Simulation summary

At the revTPSS level, MgCu2SiSe4 (Pmn21) (-4.5% uniaxial strain along [100]) shows a calculated electronic band gap of 1.07 eV. At the LDA level, beta-MoGe2 (I4/mmm) shows an electronic density of states near the Fermi level (within about 0.2 eV) of 0.258 states/eV per atom and a mean magnitude of the group velocity on the Fermi surface of 3.909 10⁵ m/s. At the PBE level, Cd2ZnTe3 (Cm) (+1% uniaxial strain along [001], other dimensions held) shows a harmonic mean of the directional hole effective masses of 0.145 m0, a total energy per atom referenced to zero strain of 0.476 meV/atom and an axial stress under uniaxial loading (tensile positive) of 0.613 GPa. According to SevenNet-0 (machine-learned potential), MoV3O8 (Cm) (at 12 GPa) has an average volume per atom of 11.6 Å^3/atom. At the SevenNet-0 (machine-learned potential) level, InAlSn4N2 (P-6m2) (remark: without LO-TO splitting) shows a maximum zone-center phonon frequency (no LO-TO splitting) of 418 cm^-1. According to LDA, Mg2ZnO3 (I4/mmm) (+1.6% uniaxial strain along [100]) has an average volume per atom of 9.3 Å^3/atom. At the r2SCAN level, InAlO3 (R32) shows a calculated electronic band gap of 2.96 eV. According to PBEsol+U, Mg3Zn2CdO6 (P31m) has an average volume per atom of 12.5 Å^3/atom. Experimentally, Si (Fd-3m) has a Poisson's ratio of 0.23 (substrate), a Vickers hardness of 11.7 GPa (175 g load) and a transverse speed of sound of 5.35 km/s (298 K, isotropic average from elastic moduli). Experimentally, Si (cubic, Fd-3m) has a longitudinal speed of sound of 9 km/s. According to PBEsol, 4H-Si has an elastic stiffness coefficient c33 of 201.8 GPa, an elastic stiffness coefficient c44 of 50.52 GPa, a Poisson's ratio (Hill) of 0.234, a hardness (Vickers, empirical estimate) of 9.183 GPa, a speed of sound (longitudinal, polycrystalline) of 8.674 km/s and an aggregate shear-wave velocity V_S of 5.114 km/s. At the PBEsol level, SiGe3 (P3m1) (+3% biaxial strain in the (0001) plane, other dimensions held) shows a total energy per atom referenced to zero strain of 21.49 meV/atom and an average of the two in-plane principal stresses (tension taken as positive) of 4.878 GPa. At the LDA level, ordered Hf0.5Zr0.5S2 (P-4m2) shows a calculated smallest direct gap of 0.631 eV. At the PBE0@PBE level, RbH8InN4 (P4/n) (-1.5% biaxial strain in the (001) plane) shows a calculated smallest direct gap of 4.801 eV. At the r2SCAN+SOC level, Pb2HgSeTe2 (P-3m1) (remark: doubtful) shows an electronic density of states near the Fermi level (within about 0.2 eV) of 0.084 states/eV per atom. At the rigid-ion Morse (force field) level, SnZr2SiO8 (Cmm2) shows a lowest zone-centre optic mode frequency (negative when imaginary) of 165.0 cm^-1. According to PBE, ordered PtGe0.25Si0.75 (R3m) has a calculated electronic band gap of 0.00 eV. At the PET-OMAD-S (machine-learned potential) level, GeSc2Te4 (Cccm) shows an average volume per atom of 28.0 Å^3/atom. At the PBE+D3(BJ) level, WS2 (P63/mmc) (-2% biaxial strain in the (0001) plane) shows a static dielectric constant ε_0 of 11.6. Experiment gives unstrained PbF2 (cubic, Fm-3m) a band gap of 5.0 eV. According to PBEsol, beta-PbF2 (-2.4% biaxial strain in the (001) plane) has a calculated smallest direct gap of 4.367 eV. In experiments on AlTaO4 (C2/m), the volume is 11.73 Å³/atom (diffraction). At the MACE-MPA-0 (machine-learned potential) level, AlTaO4 (I-4m2) shows an average volume per atom of 11.8 Å^3/atom. At the optB86b-vdW level, Ge2SbAlTe5 (P3m1) (remark: doubtful: it includes the strain energy of another functional's geometry) shows an E_f of -0.18 eV atom⁻¹. According to PET-OMAD-S (machine-learned potential), NbTi2Si6 (C222) (+1.5% uniaxial strain along [010]) has an average volume per atom of 14.1 Å^3/atom. At the LDA level, GeMoCSn (R3m) shows an average volume per atom of 17.2 Å^3/atom. At the CHGNet 0.3.0 (machine-learned potential) level, CdZn2O3 (Cm) (+1.5% uniaxial strain along [100]) shows a total energy per atom referenced to zero strain of 0.711 meV/atom and an axial stress under uniaxial loading (tensile positive) of 1.116 GPa. According to PBE, FeRu3Zn2Pb2 (I4mm) has a ρ of 11.52 g cm⁻³, a mean NN distance of 2.662 Å, a lattice parameter a of 4.587 Å, a cell length c of 12.38 Å and a mean bond length between the Pb site and its 8 nearest neighbours of 2.881 Å.